First-principles data

L12 AlPt$_3$ was studied in r²SCAN, from the optical spectrum, where its conduction-electron plasma energy equals 4.75 eV.

Within PBEsol, Cr3Si-type Nb$_3$Sb is found to have a resistivity ρ at 300 K of 64.8 μΩ cm. Experiment gives it a resistivity of 70 μΩ cm (single crystal, 295 K, spot-welded leads).

Within HSE06, demicheleite-(Br) (BiSBr) in Pnma is found to have a theoretical direct band gap of 2.82 eV. When BiSBr (Pnma) is measured, the smallest direct gap is 2.03 eV (film, photothermal deflection spectroscopy).

stannic selenide (SnSe$_2$) in R-3m, #166 (temperature: 300, bands: hse06, carriers: electrons, doping: 19) was studied in perturbation theory (r²SCAN), where its optical dielectric constant (AMSET input) equals 8.2.

BeHfAs$_2$ in P3m1, #156 was studied in HSE06, where its theoretical energy band gap equals 0.00 eV.

TcO$_2$F$_3$ in P2$_1$/c, #14 was studied in r²SCAN+rVV10, where its mass density equals 4.01 g/cm3, its energy above the convex hull of competing phases equals 8 meV per atom and its cohesive energy of the solid equals 4.42 eV atom⁻¹.

Within PBEsol, MgSrSi$_3$ in I4mm, #107 (wavelength: 300, thickness: 10) is found to have a smallest eigenvalue of the plasma frequency tensor of 1.81 eV, a median-to-maximum ratio of the plasma frequencies along the three principal axes of 1, a power reflection coefficient at 300 nm of 68 %, a negative of the ratio of the real to the imaginary part of the permittivity at 300 nm of 0.97, a CIELAB lightness of 82 and a CIE a* of 4.

silver(I) perrhenate (AgReO$_4$) in Pnma, #62 was studied in HSE06, where its theoretical direct band gap equals 4.51 eV.